{"formula": "SnSSe", "sg": "P3m1, No. 156", "case": "-1.2% uniaxial strain along [1-100]", "xc": "PET-MAD-S 1.6+D3(BJ) (machine-learned potential)", "strain energy per atom [meV per atom]": 1.058, "σ_uniaxial (tensile > 0) [GPa]": -1.193}
{"formula": "NbMoSe2S2", "sg": "P-6m2, No. 187", "xc": "r2SCAN+D3(BJ)-ATM+SOC", "N(E) within ~0.4 eV of E_F [states/eV per atom]": 0.381}
{"formula": "CrTaS4", "sg": "P-6m2, No. 187", "case": "at 1 GPa", "xc": "rev-vdW-DF2", "mean atomic volume [Å³ per atom]": 17.3}
{"formula": "SnSi6Ge7", "sg": "R3m, No. 160", "case": "+1% uniaxial strain along [0001]", "xc": "PET-MAD-S 1.6 (machine-learned potential)", "strain energy per atom [meV per atom]": 0.888, "σ_uniaxial (tensile > 0) [GPa]": 1.297}
{"formula": "Cs2LiInBr6", "sg": "P4/mmm, No. 123", "xc": "PBE", "remark": "doubtful: it includes the strain energy of another functional's geometry", "enthalpy of formation [eV atom⁻¹]": -1.42}
{"formula": "MnFe2", "sg": "P-3m1, No. 164", "xc": "LDA", "a [Å]": 2.401, "c-axis lattice parameter [Å]": 5.877, "theoretical density [g cm⁻³]": 9.432, "mean nearest-neighbour (NN) spacing [Å]": 2.396, "minimum distance from Mn to its nearest neighbors [Å]": 2.396, "maximum first-shell Mn–neighbour separation r_max [Å]": 2.401}
{"formula": "RbAlO2", "sg": "Fd-3m, No. 227", "case": "-0.8% biaxial strain in the (111) plane", "xc": "PBE+D3", "computed energy band gap [eV]": 3.45}
{"formula": "IrPt3Ge4", "sg": "Pm", "case": "on the lattice of IrPt3Si4", "xc": "MS2", "N(E) within ~0.2 eV of E_F [states/eV per atom]": 0.234}
{"formula": "Fe", "sg": "I4/mmm", "case": "-1.6% uniaxial strain along [100]", "xc": "MEAM (force field)", "mean atomic volume [Å³ per atom]": 11.7, "experimental value": "unstrained Fe (Im-3m): volume 11.70 Å³/atom (8 K, diffraction)"}
{"formula": "Ag2MnSi2O6", "sg": "Fdd2", "xc": "PBE+U", "net spin moment [μ_B/atom]": 0.46}
{"formula": "Ta3NbO10", "sg": "Pmm2, No. 25", "xc": "r2SCAN", "a [Å]": 3.832, "b-axis lattice constant [Å]": 7.340, "c-axis lattice parameter [Å]": 6.202, "theoretical density [g cm⁻³]": 7.575, "mean nearest-neighbour (NN) spacing [Å]": 1.930}
{"formula": "LaYGa2O6", "sg": "P4/mmm", "xc": "SevenNet-0 (machine-learned potential)", "polycrystalline shear modulus in the Voigt-Reuss-Hill approximation [GPa]": 78.30, "Young's modulus (Voigt–Reuss–Hill average) [GPa]": 205.1, "elastic constant C11 [GPa]": 286.6, "elastic constant C12 [GPa]": 129.9, "elastic constant C13 [GPa]": 122.6, "elastic constant C33 [GPa]": 294.8}
{"formula": "MnPd2", "sg": "Pnma, No. 62", "case": "+1% uniaxial strain along [001]", "xc": "PBE", "N(E) within ~0.4 eV of E_F [states/eV per atom]": 0.482, "largest local spin magnetic moment μ_spin [Bohr magnetons]": 3.782, "experimental value": "unstrained MnPd2 (orthorhombic, Pnma): ordered moment 4 μB (powder, for Mn, sample with 32 at% Mn, neutron diffraction)"}
{"formula": "TaTi2C2Si", "sg": "P-6m2", "xc": "PET-OMat-S (machine-learned potential)", "mean atomic volume [Å³ per atom]": 12.4}
{"formula": "Pb2ZrTiO6", "sg": "Pmm2", "case": "+0.5% biaxial strain in the (001) plane", "xc": "SCAN", "remark": "doubtful", "hole effective mass (harmonic mean over directions) [mₑ]": 0.550}
{"formula": "YIn2GaP4", "sg": "Pmm2", "xc": "PBE", "N(E) within ~0.2 eV of E_F [states/eV per atom]": 0.460}
{"formula": "CdHgSSe", "sg": "R3m", "xc": "Stillinger-Weber (force field)", "mean atomic volume [Å³ per atom]": 26.4}
{"formula": "Pd3Li", "sg": "Pm-3m, No. 221", "xc": "revPBE", "mean atomic volume [Å³ per atom]": 15.0}
{"formula": "Hf4Al2CN", "sg": "P-3m1", "xc": "revPBE", "N(E) within ~0.2 eV of E_F [states/eV per atom]": 0.330}
{"formula": "PbHfO3", "sg": "Amm2", "case": "+2.4% biaxial strain in the (100) plane, other dimensions held", "xc": "GLLB-SC", "hole effective mass (harmonic mean over directions) [mₑ]": 0.754}
{"formula": "Sn2CGe", "sg": "P3m1, No. 156", "xc": "SevenNet-l3i5 (machine-learned potential)", "enthalpy of formation [eV atom⁻¹]": 0.60}
{"formula": "WCrO6", "sg": "P4/mmm, No. 123", "xc": "PBE", "theoretical density [g cm⁻³]": 5.248, "mean nearest-neighbour (NN) spacing [Å]": 1.851, "a [Å]": 3.758, "c-axis lattice parameter [Å]": 7.433, "average Cr-site bond length (6 nearest neighbors) [Å]": 1.854}
{"formula": "ZrO2", "sg": "Pbcn, No. 60", "case": "+4.5% shear strain between [100] and [001]", "xc": "PBEsol", "hole effective mass (harmonic mean over directions) [mₑ]": 2.801, "strain energy per atom [meV per atom]": 8.756, "tangential stress [GPa]": 4.914}
{"formula": "rock-salt TiN", "xc": "PBEsol", "compression modulus [GPa]": 304, "experimental value": "bulk modulus 318 GPa (rock-salt)"}